tetragonal EuTi2Sb2O in No. 123
functional: r2SCAN meta-GGA
volume per atom: 21.6 Å^3/atom

trigonal Mg2CdO3 in No. 164
functional: r2SCAN meta-GGA
volume per atom: 10.5 Å^3/atom

monoclinic SrYF5 in No. 15
functional: r2SCAN meta-GGA
volume per atom: 13.6 Å^3/atom

rhombohedral Mg3TeO6 in No. 148
functional: r2SCAN meta-GGA
volume per atom: 11.0 Å^3/atom

rhombohedral Er2CuAl3 in No. 166
functional: r2SCAN meta-GGA
volume per atom: 18.7 Å^3/atom

chalcopyrite CdSiAs2
functional: r2SCAN meta-GGA
volume per atom: 23.9 Å^3/atom

monoclinic Sc5O2 in No. 15
functional: r2SCAN meta-GGA
volume per atom: 16.7 Å^3/atom

NaBaHg6 in P-6m2
functional: r2SCAN meta-GGA
volume per atom: 28.1 Å^3/atom

Heusler Pd2HfAl in No. 225
functional: r2SCAN meta-GGA
volume per atom: 16.3 Å^3/atom

pyrochlore KOs2O6
functional: r2SCAN meta-GGA
volume per atom: 14.3 Å^3/atom
experiment: volume = 14.25 Å³/atom (diffraction)

eta2-CuAl
functional: r2SCAN meta-GGA
volume per atom: 13.7 Å^3/atom
experiment: volume = 14.03 Å³/atom (diffraction)

MgZr4O9 in C2/m
functional: r2SCAN meta-GGA
volume per atom: 11.8 Å^3/atom

simple cubic BaBiO3
functional: r2SCAN meta-GGA
volume per atom: 16.7 Å^3/atom
experiment: BaBiO3 (C2/m): volume = 16.35 Å³/atom (diffraction)

orthorhombic Y4C5 in No. 55
functional: r2SCAN+rVV10
volume per atom: 16.0 Å^3/atom

cubic Sc4GaTe3 in No. 221
functional: r2SCAN+rVV10
volume per atom: 24.2 Å^3/atom

CrB-type TaB
functional: r2SCAN meta-GGA
volume per atom: 11.2 Å^3/atom
experiment: volume = 11.21 Å³/atom (diffraction)